Calculated properties

rutile magnesium fluoride, -0.8% uniaxial strain along [110] / PBE / min. optical phonon freq. at Γ (imag. as negative) 88.77 cm^-1 / one-third of the trace of the high-frequency dielectric tensor 1.973 / long-wavelength index of refraction (isotropic average) 1.405; vs observed: unstrained MgF2 (P42/mnm): refractive index 1.34 (polycrystal, at 5000 nm, pressed); unstrained MgF2 (rutile, P42/mnm): electronic permittivity 1.9
Pb<sub>3</sub>ZrTi<sub>2</sub>O<sub>9</sub> (space group P4/mmm) / r2SCAN / harmonic average of the effective mass of holes over crystal directions 0.463 m₀
ordered In<sub>0.5</sub>Ga<sub>0.5</sub>P<sub>0.5</sub>As<sub>0.5</sub> (space group P3m1), +1.2% biaxial strain in the (0001) plane / LDA / volume per atom 24 Å3/atom
HfNb<sub>4</sub>C<sub>2</sub>N<sub>3</sub> (space group R-3m) / PBE / unit cell dimension a 3.166 angstrom / c-axis length 38.74 angstrom / density ρ 9.127 g/cm³ / mean distance to the closest neighbouring atom 2.220 angstrom
SnSi<sub>11</sub> (space group Cm), -2.25% uniaxial strain along [001] / PBE0@PBE / theoretical smallest valence-to-conduction band gap at the same k-point 1.685 eV
cubic HfO2 (space group Fm-3m) / SevenNet-l3i5 (machine-learned potential) / volume per atom 11 Å3/atom; vs observed: volume 11.15 Å³/atom (diffraction)
Nb<sub>2</sub>WTiO<sub>8</sub> (space group Pm) / PBEsol / formation energy from the elements -2.6 eV atom⁻¹
Au3Cu4 (space group Imm2) / PET-OMAD-S (machine-learned potential) (remark: without LO-TO splitting) / highest optical phonon frequency at Γ 216 cm^-1
Gd<sub>3</sub>RuIr (space group P6<sub>3</sub>/m) / PBE+U / formation energy from the elements -0.4 eV atom⁻¹
GeSi2N4 (space group Cc), -2.25% biaxial strain in the (001) plane, other dimensions held / GFN1-xTB (tight binding) / strain energy 15.85 meV/atom / average of the two in-plane principal stresses (tension taken as positive) -10.90 GPa
lithium hexachloroniobate (LiNbCl<sub>6</sub>) (space group R-3) / vdW-DF / volume per atom 25 Å3/atom
LiMg<sub>2</sub>Zn (space group Fm-3m) / LAK / average DOS within approximately ±0.2 eV of the Fermi level 0.242 states/eV per atom / mean Fermi velocity ⟨v<sub>F</sub>⟩ 11.59 10⁵ m/s
Ti<sub>3</sub>AlN (space group Pm-3m), +1% uniaxial strain along [110] / PBEsol (remark: without LO-TO splitting) / highest optical phonon frequency at Γ 668 cm^-1
AuAg<sub>9</sub>In<sub>2</sub> (space group Cmmm) / PBE / formation energy from the elements 0.0 eV atom⁻¹
ScPt<sub>3</sub> (space group Pm-3m), on the lattice of ScGa3 / r²SCAN+rVV10 / average DOS within approximately ±0.2 eV of the Fermi level 0.724 states/eV per atom / mean Fermi velocity ⟨v<sub>F</sub>⟩ 3.864 10⁵ m/s / shear modulus (VRH average) 79.53 GPa / polycrystalline Young's modulus (Hill) 205.0 GPa / C<sub>11</sub> 244.2 GPa / C<sub>12</sub> 120.7 GPa
Li<sub>2</sub>Be<sub>2</sub>CTe (space group P4mm), at 20 GPa / PW91 / volume per atom 11 Å3/atom